DFT results

As1 Ga4 N2 P1 (Pm, no. 6) was studied in GGA-PBEsol (remark: without LO-TO splitting), where its highest optical phonon frequency at Γ equals 570 cm⁻¹. Within HSE06 hybrid DFT, B1 Fe1 (Cmcm, no. 63) (+2.4% (001) biaxial strain, out-of-plane dimension fixed) (remark: doubtful: the cells may be in different spin or electronic states, so their differences needn't come from the stated change; without LO-TO splitting) is found to have a highest optical phonon frequency at Γ of 919 cm⁻¹. Ag1 Al2 Ti1 (Fm-3m, no. 225) was studied in PET-OMat-S (machine-learned potential) (remark: without LO-TO splitting), where its highest optical phonon frequency at Γ equals 284 cm⁻¹. Within HSE06 hybrid DFT, Au2 In3 Ir1 (P4/mmm, no. 123) (in the Mg3IrAu2 lattice) (remark: without LO-TO splitting) is found to have a highest optical phonon frequency at Γ of 195 cm⁻¹. In2 La1 O6 Sc1 (R-3, no. 148) was studied in GGA-PBEsol (remark: without LO-TO splitting), where its highest optical phonon frequency at Γ equals 581 cm⁻¹. Within GGA-PBEsol, Rb1 Sc1 Te2 (R-3m, no. 166) (+0.5% strain applied along the [1-100] axis) (remark: without LO-TO splitting) is found to have a highest optical phonon frequency at Γ of 233 cm⁻¹. Within PET-MAD-S 1.6 (machine-learned potential), hexagonal CrSi2 (ε_biax = -3% in the (0001) plane) (remark: without LO-TO splitting) is found to have a highest optical phonon frequency at Γ of 492 cm⁻¹. Measurements on CrSi2 (P6222) find a highest zone-centre phonon of 456 cm⁻¹ (the highest Raman-active mode, at 295 K, by Raman spectroscopy, on a single crystal). Li2 O3 Pt1 (C2/m, no. 12) (uniaxial strain ∥ [100]: +2.25%, transverse dimensions constant) was studied in r2SCAN meta-GGA (remark: without LO-TO splitting), where its highest optical phonon frequency at Γ equals 597 cm⁻¹. N1 Sn2 Y4 (I4/mmm, no. 139) was studied in GGA-PBEsol (remark: without LO-TO splitting), where its highest optical phonon frequency at Γ equals 450 cm⁻¹. Within SevenNet-l3i5 (machine-learned potential), In1 O6 Sc3 (P-3m1, no. 164) (remark: without LO-TO splitting) is found to have a highest optical phonon frequency at Γ of 598 cm⁻¹. CuPS (Pmn21) was studied in MACE-MPA-0 (machine-learned potential) (remark: without LO-TO splitting), where its highest optical phonon frequency at Γ equals 382 cm⁻¹. Fe1 P1 S1 (P2_1/c, no. 14) was studied in MACE-MPA-0 (machine-learned potential) (remark: without LO-TO splitting), where its highest optical phonon frequency at Γ equals 387 cm⁻¹. Ba1 Ge1 Pd1 Si2 (I4mm, no. 107) was studied in r2SCAN meta-GGA (remark: without LO-TO splitting), where its highest optical phonon frequency at Γ equals 304 cm⁻¹. Within HSE06 hybrid DFT, Ca3VO4 (P2/c) (remark: without LO-TO splitting) is found to have a highest optical phonon frequency at Γ of 510 cm⁻¹. Within r2SCAN meta-GGA, Fr2ZnTe2 (Ibam) (remark: without LO-TO splitting) is found to have a highest optical phonon frequency at Γ of 176 cm⁻¹. Al1 As5 Ga2 In2 (I-4m2, no. 119) (ε_biax = +0.8% in the (001) plane) was studied in r2SCAN meta-GGA (remark: without LO-TO splitting), where its highest optical phonon frequency at Γ equals 361 cm⁻¹.